First-principles data

NaBiS2 in R3m, R3m order with 55% unlike pairs
functional: r²SCANh
calculated E_gap: 2.4 eV
observed: NaBiS2 (alloy, Fm-3m): band gap 1.4 eV (nanostructure, optical absorption)

Ba2Ca2As2O in I4/mmm
functional: HSE06
calculated E_gap: 1.2 eV

MnBPb in P21/m
functional: HSE06
volume per atom: 19 Å3/atom

LiMgPtSb in F-43m
functional: HSE06
volume per atom: 17 Å3/atom

UGa in P-6m2
functional: r2SCAN
remark: doubtful
enthalpy of formation: -0.2 eV per atom

Mn2Sn in P-62m, spins alternating (0001) planes
functional: PBEsol
volume per atom: 16 Å3/atom
observed: Mn2Sn (P63/mmc): volume 15.23 Å³/atom (diffraction)

FeCo2Al3 in I4/mmm, I4/mmm ordering, 67% unlike pairs
functional: PBEsol
near-Fermi-level density of states (DOS, window half-width ≈ 0.4 eV): 0.724 states/eV per atom
relative energy vs. P4/mmm ordering: -7.251 meV/atom
G_H: 131.1 GPa
aggregate Young's modulus Y (VRH): 321.2 GPa
maximum zone-centre phonon frequency ω_max of the modelled cell: 401.8 cm-1
polycrystalline Poisson's ratio ν (Hill average): 0.225

Au5AsS4 in P-1
functional: PET-MAD-S 1.6 (machine-learned potential)
enthalpy of formation: 0.0 eV per atom

TaSe5 in Cmcm
functional: rVV10
near-Fermi-level density of states (DOS, window half-width ≈ 0.4 eV): 0.405 states/eV per atom

PtCu6In in P-6m2
functional: PET-OMat-S (machine-learned potential)
enthalpy of formation: -0.1 eV per atom

Sc3TiO in Pm-3m
functional: SCAN
remark: not the ground state
near-Fermi-level density of states (DOS, window half-width ≈ 0.2 eV): 0.836 states/eV per atom
degree of spin polarisation around E_F: -36.02 %

Cs3InF4 in R3m
functional: EV93
effective mass of electrons: 0.71 m_e

ordered Hf0.8Ti0.2SSe in P3m1, (0001)-plane biaxial strain: +1%
functional: HSE06+D3(BJ)
calculated lowest direct band-gap energy E_dir: 0.829 eV

digallium triselenide (Ga2Se3) in Pnma
functional: rev-vdW-DF2
absorption edge at α = 10 μm⁻¹: 2.159 eV
R(589 nm): 31.79 %
589 nm refractive index: 3.529
Im(ñ) at 589 nm: 0.428
193 nm refractive index: 1.942
Im(ñ) at 193 nm: 2.155
observed: Ga2Se3 (F-43m): refractive index 2.7 (Wemple-DiDomenico fit to the index from reflectance below the gap)

Ca2LiIn3Al4 in P-4m2
functional: PBEsol
calculated E_gap: 0.0 eV

PtAgCuAl in Pmmm
functional: r2SCAN
d_max from Al to its first coordination shell: 2.836 Å

W2Ru in I4/mmm
functional: r2SCAN
ρ: 16.82 g/cc
average distance from each atom to its closest neighbor: 2.691 Å
unit-cell parameter a: 3.150 Å
lattice parameter c: 9.328 Å
mean distance d_avg of the 14 nearest atoms from the W site: 2.892 Å

Nb2WMo4 in Fmm2, under uniaxial strain of +1.2% in the [010] direction
functional: r2SCAN
volume per atom: 16 Å3/atom

Mn6PdPt3Ni4 in P1
functional: HSE06
remark: not the ground state; doubtful: it includes the strain energy of another functional's geometry
enthalpy of formation: -0.4 eV per atom

KRbNaHoF6 in F-43m
functional: PBEsol
unit-cell parameter a: 8.795 Å
ρ: 4.163 g/cc
average distance from each atom to its closest neighbor: 2.352 Å

AgLiAl2Te4 in I-4
functional: r2SCAN
volume per atom: 30 Å3/atom

Kr in Fm-3m, at 2 GPa
functional: HSE06+D3
effective mass of electrons: 0.41 m_e
observed: Kr (solid, Fm-3m) at ambient pressure: electron mass 0.5 m_e (from Wannier series of methyl iodide impurity, impurity absorption spectra)

MnAu7 in I4/mmm
functional: BEEF-vdW
calculated E_gap: 0.0 eV

ordered RuAsTe0.5Se0.5 in P-1, cell parameters taken from Fe2As2TeSe
functional: revM11
calculated E_gap: 6.3 eV